Compound	Symmetry	Case	experimental value	Method	Remark	Highest Γ-point phonon frequency [cm-1]
GaAl3P2As2	No. 25	pressure: 4.5 GPa	-	r2SCAN	without LO-TO splitting	470
chalcopyrite AgGaSe2	No. 122	+2.4% axial strain along [110] at fixed cross-section	unstrained AgGaSe2 (I-42d): highest zone-centre phonon = 254.8 cm⁻¹ (Raman scattering)	HSE06	without LO-TO splitting	236
MgY2ZrN4	No. 121	-	-	HSE06	without LO-TO splitting	689
SnMgSe2	P63mc	-	-	r²SCAN+rVV10	without LO-TO splitting	306